DFT results

Q: What does PET-OMat-S (machine-learned potential) give for the (11-20) surface of Zn2STe in P3m1 (4.0 Å film)?
A: The γ_surf is 0.12 J/m².

Task: estimate the DFT (r2SCAN) result for Ti4C3N in R-3m (remark: doubtful: it includes the strain energy of another functional's geometry).
Answer: enthalpy of formation -1.29 eV atom⁻¹

Q: What does PET-MAD-S 1.6 (machine-learned potential) give for the (001) surface of Mn in Fm-3m (13.8 Å film)?
A: The γ_surf is 3.82 J/m².

Experimentally, the (110) surface of AlSb (F-43m) has an electron affinity of 3.65 eV (single crystal, (110) face, photoelectric threshold minus gap).
Task: estimate the DFT (r2SCAN) result for the (110) face of aluminum antimonide (13.1-Å-thick slab).
Answer: EA 4.22 eV

Task: estimate the DFT (PBE) result for the (11-20) face of ordered Mg0.5Zn0.5O in R-3m (6.0-Å-thick slab).
Answer: EA 3.34 eV

Task: estimate the DFT (r2SCAN) result for Ga3N2P in P3m1.
Answer: density of electronic states g(E) within roughly 0.4 eV on either side of the Fermi level 0.042 states/eV per atom

As measured, Mg0.4Zn0.6O (alloy, wurtzite, P63mc) has an optical gap of 4.35 eV (film, 298 K, approximate, excitonic absorption edge, barrier layers, optical transmittance).
Q: What does DFT (PBE) give for a substitutional nitrogen impurity at the oxygen site (site 3 of 3) in ordered Mg0.4Zn0.6O in Imm2 (x_N = 20%) (remark: doubtful: the moment doesn't fit the electron count, so bands are partly filled on this k-mesh)?
A: The calculated widest DOS gap near the Fermi level EF is 0.674 eV and the calculated occupied-unoccupied gap is 0.000 eV.

Q: What does DFT (PBEsol) give for palmierite-type Ba3Nb2O8?
A: The enthalpy of formation is -2.97 eV atom⁻¹.

In the lab, CsLaZnTe3 (Cmcm) shows a volume of 37.97 Å³/atom (153 K, diffraction).
Q: What does DFT (PBE) give for CsLaZnTe3 in Cmcm?
A: The atomic volume is 40.5 Å^3/atom.

Experimentally, SrO (Fm-3m) has an electron affinity of 1 eV.
Task: estimate the DFT (PBEsol) result for the (110) face of rock-salt strontium oxide (5.4-Å-thick slab).
Answer: EA 1.73 eV

Q: What does MACE-MPA-0+D3(BJ) (machine-learned potential) give for the (010) face of Ge2SiN4 in P21/m (4.6-Å-thick slab)?
A: The γ_surf is 2.28 J/m².

Task: estimate the rVV10 result for a neutral Pd-on-Se antisite (next to 2 Pd and 1 Pt) in PtPdSe4 in P2/m (24-atom cell).
Answer: density of electronic states g(E) within roughly 0.4 eV on either side of the Fermi level 0.364 states/eV per atom

Task: estimate the PET-MAD-S 1.6 (machine-learned potential) result for HfTi2N3 in P-3m1.
Answer: c44 185.9 GPa and ν (Hill average) 0.250

Task: estimate the PBE+D3(BJ) result for VSn2S6 in C2/m.
Answer: average spacing between adjacent layers 5.582 angstrom

Task: estimate the DFT (PBEsol) result for AuTl2 in I4/mcm (remark: doubtful: it includes the strain energy of another functional's geometry).
Answer: enthalpy of formation 0.01 eV atom⁻¹

In the lab, Ag (Fm-3m) shows a mean surface energy of 1.14 J/m² (crystal-vapour).
Q: What does SCC-DFTB (tight binding) give for the (0001) surface of hcp Ag in P63/mmc (11.8 Å film)?
A: The γ_surf is 1.07 J/m².

Task: estimate the DFT (PBEsol) result for the neutral germanium self-interstitial in Mg2TiGeO6 in R3 (40-site supercell, all Δμ = 0 relative to the elemental phases).
Answer: E_form 5.11 eV

Q: What does hybrid DFT (HSE06) give for a (010) film of ordered Sc0.5In0.5N (~8 Å thick ({110} of the parent cubic lattice), outermost Sc replaced by Al)?
A: The calculated E_gap is 0.00 eV.

Q: What does MACE-MPA-0+D3(BJ) (machine-learned potential) give for Al2AsPO8 in I-4?
A: The atomic volume is 15.9 Å^3/atom.

Task: estimate the hybrid DFT (HSE06) result for a sheet of CrCl3 in C2/m (1 layer).
Answer: ionisation energy 8.46 eV

Task: estimate the DFT (r2SCAN) result for the (110) face of PtNiSi2 in P4mm (4.6-Å-thick slab).
Answer: average nearest-neighbor distance ⟨dNN⟩ 2.330 angstrom, film thickness (nucleus to nucleus) 2.607 angstrom and minimum interatomic distance 2.273 angstrom

Task: estimate the RPBE result for the (11-20) face of yttrium orthoaluminate in R-3c (5.3-Å-thick slab) (remark: doubtful: it includes the strain energy of another functional's geometry).
Answer: γ_surf 1.09 J/m²

Task: estimate the DFT (PBEsol) result for the (11-20) face of Li2Mg4CoAu in R-3m (11.3-Å-thick slab).
Answer: average nearest-neighbor distance ⟨dNN⟩ 2.666 angstrom, film thickness (nucleus to nucleus) 9.257 angstrom and minimum interatomic distance 2.544 angstrom

Task: estimate the DFT-LDA result for a sheet of YCI in C2/m (N = 2 layers).
Answer: work function φ 4.65 eV